{"formula": "rhombohedral ZnGeAs2 (zinc germanium diarsenide)", "sg": "R3m", "xc": "PET-OMAD-S (machine-learned potential)", "formation enthalpy [eV per atom]": -0.08, "observed": "ZnGeAs2 (I-42d): formation enthalpy -73.2 kJ/mol"}
{"formula": "cubic F6InTl2V", "sg": "Fm-3m", "xc": "DFT-PBE", "net magnetization [μB/atom]": 0.20}
{"formula": "AlN", "sg": "Fm-3m", "case": "+1.6% biaxial strain in the (111) plane", "xc": "PBE+D4", "average volume per atom [Å³ per atom]": 8.4, "observed": "unstrained AlN (P63mc): volume 10.43 Å³/atom (diffraction)"}
{"formula": "trigonal FeNiTe2", "sg": "P-3m1", "case": "-4.5% biaxial strain in the (10-10) plane, other dimensions held", "xc": "DFT-PBEsol", "density of states within about 0.2 eV of the Fermi energy [states/eV per atom]": 0.796, "average band velocity magnitude at EF [10⁵ m/s]": 3.488, "total energy per atom referenced to zero strain [meV atom⁻¹]": 72.49, "⟨σ∥⟩ (tension positive) [GPa]": -16.74}
{"formula": "orthorhombic ordered Mg0.5Hg0.5Se0.5Te0.5", "sg": "Pmm2", "xc": "DFT (LDA)", "calculated minimum vertical band gap [eV]": 0.474}
{"formula": "tetragonal ordered PbZr0.5Ti0.5O3", "sg": "P4mm", "case": "+1.5% uniaxial strain along [100], other dimensions held", "xc": "DFT-PBEsol", "remark": "doubtful", "CBM effective mass [mₑ]": 0.85}
{"formula": "Hf3GeO8", "sg": "Cmmm", "case": "at 6 GPa", "xc": "DFT (r2SCAN)", "average volume per atom [Å³ per atom]": 10.0}
{"formula": "Na2TaNbO6", "sg": "P4/m", "xc": "DFT (r2SCAN)", "hole effective mass (harmonic mean over directions) [mₑ]": 1.639}
{"formula": "orthorhombic Ge2NiPr3", "sg": "Pnma", "xc": "DFT-PBE", "unit cell dimension a [Å]": 11.89, "b-axis length [Å]": 4.309, "unit-cell edge length c [Å]": 11.80}
{"formula": "Ga2TeSe", "sg": "P3m1", "xc": "DFT (LDA)", "remark": "doubtful: the gap is so narrow that the bands may be inverted", "CBM effective mass [mₑ]": 0.08}
{"formula": "tetragonal O9Pb3SnTi2", "sg": "P4mm", "case": "-0.5% biaxial strain in the (001) plane", "xc": "DFT-PBEsol", "unit cell dimension a [Å]": 3.923, "unit-cell edge length c [Å]": 12.61, "ρ_calc [g/cm^3]": 8.387, "average nearest-neighbor distance [Å]": 2.043, "smallest first-neighbour distance of oxygen [Å]": 1.783, "longest O bond length in the first coordination shell [Å]": 2.280}
{"formula": "marcasite-type ruthenium diantimonide", "xc": "PBE+D2", "remark": "doubtful: the gap is so narrow that the bands may be crossed or inverted", "calculated minimum vertical band gap [eV]": 0.470, "observed": "smallest direct gap 0.79 eV (orthorhombic marcasite-type, single crystal, along c, infrared reflectivity)"}
{"formula": "tetragonal Se7SnZn6", "sg": "I4/mmm", "xc": "DFT-PBE", "formation enthalpy [eV per atom]": -0.39}
{"formula": "orthorhombic O6Pb2SnZr", "sg": "Pmm2", "xc": "SevenNet-0 (machine-learned potential)", "average volume per atom [Å³ per atom]": 14.7}
{"formula": "orthorhombic O5SnW", "sg": "Pmn21", "xc": "DFT-PBEsol", "calculated band gap [eV]": 0.75}
{"formula": "PbZnBiCl", "sg": "P-6m2", "case": "on the lattice of PbZnBiBr", "xc": "rev-vdW-DF2", "average nearest-neighbor distance [Å]": 2.888, "mean Cl-site bond distance (CN = 3) [Å]": 2.473}